AgMnCl3 (No. 221) | r²SCAN+U+rVV10 | largest atomic magnetic moment 4.36 μB | magnetization 0.00 T | energy of the lowest non-ferromagnetic order relative to the ferromagnetic state -68 meV per magnetic atom
Ta4VC5 (No. 139) | r²SCAN | largest atomic magnetic moment 0.98 μB | magnetization 0.00 T | unsigned degree of spin polarisation at EF 0.0 % | energy of the lowest non-ferromagnetic order relative to the ferromagnetic state -67 meV per magnetic atom
GdI2Br (C2/m) | r²SCAN+rVV10 | largest atomic magnetic moment 6.98 μB | magnetization 0.00 T | energy of the lowest non-ferromagnetic order relative to the ferromagnetic state -1 meV per magnetic atom
CdNiF5 (No. 15) | HSE | largest atomic magnetic moment 0.84 μB | magnetization 0.00 T | energy of the lowest non-ferromagnetic order relative to the ferromagnetic state -17 meV per magnetic atom
Heusler Fe2MnAl | GGA-PBE | largest atomic magnetic moment 2.19 μB | magnetization 0.00 T | energy of the lowest non-ferromagnetic order relative to the ferromagnetic state -42 meV per magnetic atom [experiment: saturation moment per atom = 0.395 μB (magnetization)]
MnV4N5 (R3m) | r²SCAN (remark: the magnetic order is undecided) | largest atomic magnetic moment 2.66 μB | magnetization 0.41 T | unsigned degree of spin polarisation at EF 0.0 % | energy of the lowest non-ferromagnetic order relative to the ferromagnetic state 0.1 meV per magnetic atom
Li3CrTcO5 (No. 1) | r²SCAN+rVV10 | largest atomic magnetic moment 2.31 μB | magnetization 0.00 T | energy of the lowest non-ferromagnetic order relative to the ferromagnetic state -155 meV per magnetic atom
MnGa2Se4 (I-4) | r²SCAN+rVV10 | largest atomic magnetic moment 4.27 μB | magnetization 0.00 T | energy of the lowest non-ferromagnetic order relative to the ferromagnetic state -9 meV per magnetic atom [experiment: ordered moment = 4.8 μB (for Mn, neutron powder diffraction at 4.2 and 3 K)]